- orthorhombic WCoP(001) (Pnma), 10.0 Å thick: r²SCAN calculated bandgap 0.0 eV
- Fe (Fm-3m), (111) surface, 3.9 Å film: r²SCAN (remark: doubtful) work function φ 5.2 eV [expt.: Fe (bcc, Im-3m): work function = 4.81 eV (single crystal, (111) face, photoemission)]
- trigonal AlBN2(11-20) (P3m1), 8.6 Å thick: r²SCAN (remark: doubtful: it includes the strain energy of another functional's geometry) surface energy per unit area 1.1 J/m^2
- monoclinic Mo3S4Se2 (Cm), 2D sheet, 2-layer-thick film: PBE+D3(BJ) cleavage energy Ecl 0.6 J/m^2
- tetragonal AlB2N3 (I-4m2): r²SCAN lattice parameter a 2.713 Å, unit cell dimension c 11.89 Å, volumetric mass density 3.440 g/cm³, average nearest-neighbour interatomic distance 1.649 Å, mean bond length at the N site for 2-fold coordination 1.615 Å
- cubic WO3: GGA-PBEsol lattice parameter a 3.808 Å [expt.: a = 3.772 Å (powder)]
- rhombohedral RbCs3Br2I2 (R-3m): GGA-PBE calculated bandgap 3.9 eV
- monoclinic AlBNP(010) (Cm), 4.6 Å thick: LDA (remark: doubtful: it includes the strain energy of another functional's geometry) surface energy per unit area 1.3 J/m^2
- monoclinic GaCo2As (P2_1): SevenNet-l3i5 (machine-learned potential) mean atomic volume 13 Å^3/atom
- trigonal Pb3GeSn2 (P3m1): WC electronic density of states near the Fermi level (within about 0.2 eV) 0.215 states/eV per atom
- K (Im-3m), (001) surface, 13.0 Å film: r2SCAN+rVV10 (remark: doubtful: it includes the strain energy of another functional's geometry) surface energy per unit area 0.1 J/m^2 [expt.: K (bcc, Im-3m): mean surface energy = 0.149 J/m²]
- Ga2SeS (R3m), Cd substituting for Ga (next to 1 Ga and 3 S), 12.5% Cd: PBE+D3(BJ) lattice parameter a 3.749 Å, unit cell dimension c 22.86 Å, ⟨d⟩ from the doped site to its 4 NNs 2.536 Å, relative change in volume per atom 1.122 %
- tetragonal LaSH(100) (P4/nmm), 16.3 Å thick: r2SCAN+SOC (remark: doubtful: it includes the strain energy of another functional's geometry) surface energy per unit area 1.0 J/m^2
- monoclinic ordered Hf0.5Zr0.5O2(010) (Pc), 15.0 Å thick: HSE06@PBE VBM depth below vacuum 8.2 eV
- orthorhombic SnInO3Br (Pmmm), Sb substitutional on Sn, substitution level 1/4: GGA-PBEsol lattice parameter a 3.580 Å, cell parameter along the b axis 4.017 Å, unit cell dimension c 6.628 Å, ⟨d⟩ from the doped site to its 6 NNs 2.084 Å, relative change in volume per atom 0.384 %
- orthorhombic PdPtGeSi(100) (Pmn2_1), 5.4 Å thick: SCAN work function φ 4.8 eV
- GeSSe (P3m1), sheet, 2 layers: PBE+D3(BJ) cleavage energy Ecl 0.4 J/m^2
- alpha-Al2O3(0001), 6.6 Å thick: PBEsol+D3(BJ) VBM depth below vacuum 7.0 eV
- ilmenite-type TiZnO3(11-20), 7.6 Å thick: GGA-PBE electron affinity 4.0 eV
- tetragonal AgCuRu(100) (I4mm), 3.9 Å thick: GGA-PBEsol work function φ 4.4 eV
- trigonal ordered Cd0.75Zn0.25Se (P3m1), Al substitutional on Cd (site 1 of 3), 16.7% Al-doped: GGA-PBE calculated ε(lowest unoccupied) − ε(highest occupied) 0.000 eV
- rhombohedral ordered Ga0.5Al0.5P(11-20) (R3m), 9.7 Å thick: GGA-PBE electron affinity 4.5 eV
- triclinic ordered Sb2S1.5Te1.5 (P1), neutral Te vacancy (site 3 of 3), vs. pure elements, 40 atoms/cell: LDA (remark: doubtful: it includes the strain energy of another functional's geometry) formation enthalpy 1.6 eV
- tetragonal RhLi4H4(001) (I4/m), 8.1 Å thick: r²SCAN (remark: doubtful: it includes the strain energy of another functional's geometry) surface energy per unit area 0.7 J/m^2
- delta-WN (P-6m2), (11-20) surface, 8.5 Å film: GGA-PBE (remark: doubtful: it includes the strain energy of another functional's geometry) surface energy per unit area 1.7 J/m^2
- rhombohedral GeSb2Se2Te2 (R-3m): LDA (remark: doubtful: the average over energy may be far from the value at the Fermi level itself, and can even change the other way) electronic density of states near the Fermi level (within about 0.4 eV) 0.317 states/eV per atom
- tetragonal In2CdO4 (I4_1/amd), Ga substitutional on Cd, substitution level 1/4: GGA-PBEsol lattice parameter a 6.461 Å, unit cell dimension c 9.199 Å, ⟨d⟩ from the doped site to its 4 NNs 1.948 Å, relative change in volume per atom -1.612 %
- zincospiroffite (Zn2Te3O8), (001) face, 5.8 Å thick: HSE06@PBE electron affinity 2.2 eV
- hexagonal Cu2La(11-20) (P6/mmm), 8.5 Å thick: PBE+D4 (remark: doubtful: it includes the strain energy of another functional's geometry) surface energy per unit area 1.4 J/m^2
- Cs2SnBr2I4 (Imm2), (110) surface, 20.6 Å film: GGA-PBE VBM depth below vacuum 5.8 eV
- tetragonal NiFeMn2(110) (P4/mmm), 4.0 Å thick: GGA-PBEsol (remark: doubtful) near-EF spin polarization -25.11 %
- tetragonal Al2NiNb (I-4m2), Ta substitutional on Nb, 20% Ta-doped: r²SCAN electronic density of states near the Fermi level (within about 0.4 eV) 0.765 states/eV per atom